Computed values

Compound	Space group	Case	Method	Remark	Volume [Å³ per atom]	measured
IrIn2	No. 70	-	PET-MAD-S 1.6 (machine-learned potential)	-	20.0	-
ZrAl2N	No. 65	-	r2SCAN	-	13.9	-
CePtSi	No. 194	-	r2SCAN	-	20.5	-
In2Al5As6Sb	No. 160	-	PBEsol	-	25.1	-
Y4RuNi3	No. 139	(001) biaxial strain, ε = -1.5%	SevenNet-0 (machine-learned potential)	-	19.4	-
beryllia	No. 225	-	PBEsol	-	5.9	BeO (P63mc): volume = 6.90 Å³/atom (diffraction)
FeCoAl2	No. 123	ordering with P4/mmm symmetry, 67% of pairs unlike	LDA	-	11.0	-
W2Fe6SiGe3	I4mm	-2.4% biaxial strain in the (001) plane	PBEsol	-	11.4	-
Mg2Mn3S2Te3	No. 160	-	PBEsol	-	27.2	-
Si4Se5S	No. 12	-	MACE-MPA-0 (machine-learned potential)	doubtful: it relaxed to a cell whose proportions differ from the given one's by over 8%	21.7	-
Zr3Ga3Al2	No. 47	-	r²SCAN+SOC	-	18.1	-
Al3Se2	No. 166	-	PBEsol	-	19.5	-
Ba5LiZn4	P4/mmm	-	GAM	-	38.7	-
TiAu2Ag6	C2/m	-	MACE-MPA-0 (machine-learned potential)	-	17.8	-
Ag3AuO6	No. 1	-	r2SCAN	-	12.7	-
Ba3SiBr2	Immm	-	PBEsol	-	37.0	-
chromium diarsenide	No. 34	-	MACE-MPA-0+D3(BJ) (machine-learned potential)	doubtful: it relaxed to a cell whose proportions differ from the given one's by over 8%	16.3	-
Hf2FeSi	No. 38	-	HSE06	doubtful: the cells may be in different spin or electronic states, so their differences needn't come from the stated change	16.7	-
CoAg3C6N6	No. 162	-	r2SCAN	doubtful: two programs disagree under PBEsol	17.5	-
Ba6Re2N6O	R-3	-	PBEsol	-	21.3	-
zircon-type hafnium orthosilicate	-	(001) biaxial strain, ε = +0.5%	r2SCAN	-	10.8	unstrained HfSiO4 (I41/amd): volume = 10.73 Å³/atom (diffraction)
Sc4Te3Se	No. 65	[100] axis strained uniaxially by -2.4%	PET-MAD-S 1.6 (machine-learned potential)	-	23.9	-
Sn3Si4Ge7	R3m	R3m order with 29% unlike pairs	AM05	-	24.8	-
C6H18Br2N2Pd	No. 12	-	rVV10	-	10.2	-